- gold(II) fluoride (AuF2) [Cmce, No. 64], +2% uniaxial strain along [001], other dimensions held: r²SCAN+D3(BJ) density of electronic states g(E) within roughly 0.2 eV on either side of the Fermi level 0.439 states/eV per atom, E(ε) − E(0) 1.017 meV/atom, uniaxial normal stress (compression negative) 1.069 GPa
- Ti3Mo2Ni [P4/mmm]: DFT (r2SCAN) density of electronic states g(E) within roughly 0.2 eV on either side of the Fermi level 1.064 states/eV per atom
- IrRhIn2 [Fm-3m, No. 225]: PBEsol+SOC ΔEf -0.23 eV/atom
- ordered Sn0.75Ge0.25O2 [P-4m2, No. 115], -1% biaxial strain in the (110) plane: r²SCAN+D3(BJ)-ATM (remark: without LO-TO splitting) maximum zone-center phonon frequency (no LO-TO splitting) 803 1/cm
- ZrTi5O3 [P31m, No. 157]: DFT (r2SCAN) atomic volume 12.8 Å³ per atom
- PdCu2In [P4/mmm, No. 123]: DFT (PBEsol) bulk modulus B 148 GPa
- zinc orthosilicate (Zn2SiO4) [I-42m, No. 121], at 3 GPa: DFT (PBEsol) (remark: without LO-TO splitting) maximum zone-center phonon frequency (no LO-TO splitting) 910 1/cm
- Na2Li2ZrO4 [C2/m]: r²SCAN+D3(BJ)-ATM conduction-band effective mass 0.65 mₑ
- Al3BN4 [P-43m, No. 215], +1% biaxial strain in the (110) plane, other dimensions held: DFT (LDA) E(ε) − E(0) 3.309 meV/atom, mean in-plane normal stress in the tension-positive convention 5.762 GPa
- RuSi2 [I4/mcm, No. 140]: PET-OMat-S (machine-learned potential) ΔEf -0.32 eV/atom [measured: RuSi2 (phase not stated): formation enthalpy = -16 kcal/mol (298 K)]
- wurtzite gallium(III) antimonide: hybrid DFT (HSE06) theoretical minimum direct band gap 0.774 eV [measured: GaSb (P63mc): band gap = 0.84 eV (nanostructure, monochromated valence EELS onset)]
- NbVC [I-42d]: DFT (r2SCAN) theoretical density 6.793 g/cm3, mean NN distance 2.046 Å, lattice parameter a 7.024 Å, unit-cell parameter c 6.179 Å, mean distance d_avg of the 3 nearest atoms from the Nb site 2.153 Å